Computed values

We ran GGA-PBEsol on AlGaSb2 (space group P-4m2) (remark: doubtful) and found that its Poisson's ratio (Voigt–Reuss–Hill average) is 0.262, its polycrystalline transverse sound velocity is 2.476 km s⁻¹ and its θ_D from elastic constants is 266.9 K.

We ran GGA-PBEsol on Ga substituting for Pb (site 3 of 5) in MgPb7S8 (space group P2/m) (14.3% Ga) and found that its a is 7.065 Å, its b lattice parameter is 4.050 Å, its lattice constant c is 13.38 Å, its avg. dopant–NN distance (6 neighbors) is 2.687 Å and its relative variation of the volume per atom is -4.567 %.

We ran LDA on a neutral Cd vacancy in Cu2CdO4 (space group I41/amd) (28 atoms per supercell, pure elements as reference) and found that its formation energy is 4.70 eV.

We ran optB88-vdW on a nanosheet of platinum disulfide (PtS2) (space group P-3m1) (2-layer slab) and found that its electron affinity χ is 5.07 eV.

We ran rev-vdW-DF2 on 3R-tungsten disulfide (space group R3m) and found that its calculated band gap E_g is 0.88 eV. In experiments on it, the optical gap is 2.07 eV (3R).

When D022 VNi3(100) surface (space group I4/mmm) (thickness t = 3.5 Å) is calculated with GGA-PBE, the surface formation energy is 2.58 J m-2.

When CaF2-type cobalt disilicide(110) surface (thickness t = 5.6 Å) is calculated with GGA-PBE (remark: doubtful: it includes the strain energy of another functional's geometry), the surface formation energy is 1.70 J m-2.

When Mg2ZnO3(100) surface (space group P21/m) (thickness t = 15.3 Å) is calculated with rigid-ion Morse (force field), the surface formation energy is 2.75 J m-2.

When a neutral Ge-on-Si antisite in GeSiO4 (space group P21) (24-atom cell) is calculated with GGA-PBEsol, the average outward movement of the atoms coordinating the defect site is 0.123 Å and the maximum host-atom displacement Δr_max is 0.164 Å.

We ran GGA-PBEsol on a neutral Si vacancy in silicon carbide (SiC) (space group P63/mmc) (48-atom supercell) and found that its average outward movement of the atoms coordinating the defect site is 0.095 Å and its maximum host-atom displacement Δr_max is 0.461 Å.

When a neutral Mn vacancy in manganese sulfide (MnS) (space group R-3m) (Mn-rich limit, 28-atom supercell) is calculated with GGA-PBE (remark: doubtful), the formation energy is 0.78 eV.

We ran r²SCAN on TaW2Mo(010) surface (space group Cmm2) (thickness t = 6.8 Å) (remark: doubtful: it includes the strain energy of another functional's geometry) and found that its surface formation energy is 3.24 J m-2.

When chalcopyrite lithium indium telluride(110) surface (thickness t = 9.2 Å) is calculated with rev-vdW-DF2 (remark: doubtful: it includes the strain energy of another functional's geometry), the surface formation energy is 0.39 J m-2.

When CdHg4Se4Te (space group Imm2) is calculated with Stillinger-Weber (force field), the lowest Γ-point phonon frequency excluding acoustic modes (imaginary reported as negative) is 35.09 cm^-1.

We ran optB88-vdW on an As atom occupying a S lattice site (site 2 of 2) in Hf3S2Se3Te (space group P3m1) (substitution level 1/8) (remark: doubtful: the average over energy may be far from the value at the Fermi level itself, and can even change the other way) and found that its mean density of states in a window of roughly ±0.4 eV centred on E_F is 0.183 states/eV per atom.

When Al5PAs4(11-20) surface (space group R3m) (thickness t = 8.0 Å) is calculated with rev-vdW-DF2, the electron affinity χ is 4.39 eV.

When Zn2STe(11-20) surface (space group P3m1) (thickness t = 6.1 Å) is calculated with PBEsol+D3(BJ), the VBM depth below vacuum is 5.63 eV.

When a nanosheet of InGaSeTe (space group R3m) (2-layer slab) is calculated with HSE06@PBE, the calculated minimum vertical band gap is 0.868 eV.

We ran MACE-MPA-0 (machine-learned potential) on Mg6TeSe5 (space group P31m) and found that its volume per atom is 28.2 Å3/atom.

When the (001) surface of AgCu2Sn (space group Cmcm) (6.6 Å film) is calculated with LDA, the work function φ is 4.89 eV.

We ran r²SCAN on Sn substituting for Pb in alpha-PbO (space group P4/nmm) (1 in 16) (remark: doubtful: it includes the strain energy of another functional's geometry) and found that its substitution energy is -0.30 eV.

We ran GGA-PBE on MnCoPdNi(110) surface (space group Pmm2) (thickness t = 8.6 Å) and found that its work function φ is 4.68 eV.

We ran WC on WTaSeTe3 (space group Pm) and found that its volume per atom is 24.4 Å3/atom.

We ran GGA-PBEsol on GaAl2InO6 (space group R3) and found that its heat of formation is -2.43 eV atom⁻¹.

When Zr2Ni2In(100) surface (space group P4/mbm) (thickness t = 10.8 Å) is calculated with GGA-PBE, the mean density of states in a window of roughly ±0.2 eV centred on E_F is 0.929 states/eV per atom.

When GaAlP2 (space group P-4m2) is calculated with GGA-PBE, the bulk elastic modulus is 80 GPa.

When a Mn atom occupying a Ni lattice site (next to 1 Bi, 2 In, 6 Ni and 2 Sb) in Ni6In2BiSb (space group Pmm2) (8.33% Mn-doped) is calculated with r²SCAN, the mean density of states in a window of roughly ±0.4 eV centred on E_F is 0.548 states/eV per atom, the spin polarisation near the Fermi level is -10.62 %, the net spin magnetic moment per cell is 4.394 Bohr magnetons and the maximum atom-resolved spin moment is 3.196 Bohr magnetons.

We ran GGA-PBE on a neutral W vacancy (site 1 of 2) in W3MoSi8 (space group P2/m) (24 atoms per supercell, pure elements as reference) (remark: doubtful: it includes the strain energy of another functional's geometry) and found that its formation energy is 3.14 eV.

When InGaN2 (space group P3m1) is calculated with HSE06@PBE, the calculated minimum vertical band gap is 1.357 eV. Measurements on In0.5Ga0.5N (alloy, wurtzite, P63mc) find a band gap of 1.75 eV (film, 295 K, optical absorption).

When a neutral Cu vacancy in RuCuAl4 (space group I422) (24-atom supercell) is calculated with GGA-PBEsol, the mean density of states in a window of roughly ±0.4 eV centred on E_F is 0.509 states/eV per atom.

When Ni2GeSi(010) surface (space group Pmc21) (thickness t = 11.3 Å) is calculated with GGA-PBEsol, the mean density of states in a window of roughly ±0.2 eV centred on E_F is 0.515 states/eV per atom.

When Ni3Te4 (space group C2/m) is calculated with LAK, the mean density of states in a window of roughly ±0.4 eV centred on E_F is 0.557 states/eV per atom.